r2SCAN+rVV10 gives ordered Hf0.5Ti0.5S2 (No. 164) ((0001) plane strained biaxially by +1.2%) a volume of 21 Å³/atom.
HSE06 gives Cd3Hg2Zn3S8 (No. 156) (remark: without LO-TO splitting) a highest phonon wavenumber at q = 0 (without LO–TO splitting) of 333 cm⁻¹.
PET-OMat-S (machine-learned potential) gives ZrHfNbN3 (No. 156) (remark: without LO-TO splitting) a highest phonon wavenumber at q = 0 (without LO–TO splitting) of 520 cm⁻¹.
SevenNet-l3i5 (machine-learned potential) predicts that Cs5AuO2S (No. 123) has an arithmetic mean of the Voigt and Reuss shear moduli of 6.12 GPa, an E_Hill of 16.63 GPa, an elastic stiffness c11 of 30.94 GPa, an elastic stiffness c12 of 7.55 GPa, an elastic stiffness c13 of 13.53 GPa and an elastic stiffness c33 of 56.51 GPa.
HSE06 predicts that MoTa2V3C3 (No. 156) has a ΔE_f of -0.6 eV/atom.
r2SCAN predicts that ordered Ga0.125Al0.875N (No. 65) ((001) plane strained biaxially by +1%) has a distance from Al to its farthest first-shell neighbor of 2.067 Å and a strain component in the direction normal to (001) of -0.263 %.
MACE-MPA-0+D3(BJ) (machine-learned potential) gives molybdenum dinitride (No. 187) (+2.25% (0001) biaxial strain, out-of-plane dimension fixed) an energy relative to the unstrained structure of 12.41 meV/atom and an average in-plane normal stress (+ tensile, − compressive) of 8.228 GPa.
MEAM (force field) predicts that β-nickel monoaluminide has a volume of 12 Å³/atom. In experiments on it, the volume is 11.96 Å³/atom (diffraction).